In the lab, unstrained MnRuAs (P-62m) shows a volume of 14.76 Å³/atom (diffraction).
Task: estimate the LAK result for MnRuAs in P6̄2m, No. 189 (+3% (0001) biaxial strain).
Answer: average volume per atom 15 A^3/atom

Task: estimate the PET-OMat-S (machine-learned potential) result for Ti₃Mo₃Al₂C₄ in P3m1, No. 156 (+1% (101̄0) biaxial strain).
Answer: average volume per atom 13 A^3/atom

Task: estimate the GGA-PBEsol result for PdFe in R-3m.
Answer: average volume per atom 13 A^3/atom

In the lab, LiInSn (F-43m) shows a volume of 24.80 Å³/atom (diffraction).
Q: What does GGA-PBE give for half-Heusler LiInSn in F4̄3m, No. 216?
A: The average volume per atom is 26 A^3/atom.

Task: estimate the SevenNet-0+D3(BJ) (machine-learned potential) result for BiSbSTe₂ in R3m, No. 160.
Answer: average volume per atom 30 A^3/atom

Task: estimate the SevenNet-0 (machine-learned potential) result for MgZnO₂ in P4̄m2, No. 115.
Answer: average volume per atom 12 A^3/atom

Q: What does GGA-PBEsol give for Ag2TaNbO6 in R3 (at 6 GPa)?
A: The average volume per atom is 12 A^3/atom.

Q: What does rVV10 give for TaWMoS₆ in P3m1, No. 156?
A: The average volume per atom is 19 A^3/atom.

Task: estimate the GGA-PBEsol result for Zn4TeSe3 in P-43m.
Answer: average volume per atom 24 A^3/atom

Q: What does PET-OMAD-S (machine-learned potential) give for TiSiC₂ in P6₃mc, No. 186 (50% unlike-species pairs, P3m1 ordering)?
A: The average volume per atom is 12 A^3/atom.

Q: What does SevenNet-l3i5 (machine-learned potential) give for TiCrC₂ in R3̄m, No. 166 (-0.8% (112̄0) biaxial strain)?
A: The average volume per atom is 9 A^3/atom.

Task: estimate the r2SCAN+rVV10 result for CoPt3GeSi3 in Pm (+1% biaxial strain in the (010) plane).
Answer: average volume per atom 14 A^3/atom

Q: What does r²SCAN give for Hg₃SeTe₂ in P3m1, No. 156?
A: The average volume per atom is 34 A^3/atom.

Q: What does PET-MAD-S 1.6 (machine-learned potential) give for Al₅GaP₆ in P31m, No. 157 (+1.6% (0001) biaxial strain)?
A: The average volume per atom is 21 A^3/atom.

Q: What does SevenNet-0+D3(BJ) (machine-learned potential) give for LaScAl₂O₆ in P2₁/c, No. 14?
A: The average volume per atom is 12 A^3/atom.

Task: estimate the PET-OMat-S (machine-learned potential) result for PbSnTe₂ in P4/mmm, No. 123 (uniaxial strain ∥ [001]: +1.6%).
Answer: average volume per atom 35 A^3/atom